| compound | space group | case | functional | remark | highest phonon wavenumber at q = 0 (without LO–TO splitting) [cm-1] | experimental value |
|---|---|---|---|---|---|---|
| rhombohedral Sb | R-3m | +6.75% shear strain between [0001] and [1-100] | PET-OMat-S (machine-learned potential) | without LO-TO splitting | 149 | Sb (R-3m): highest zone-centre phonon = 150 cm⁻¹ (at room temperature, by Raman spectroscopy, on crystalline antimony of 99.999% purity) |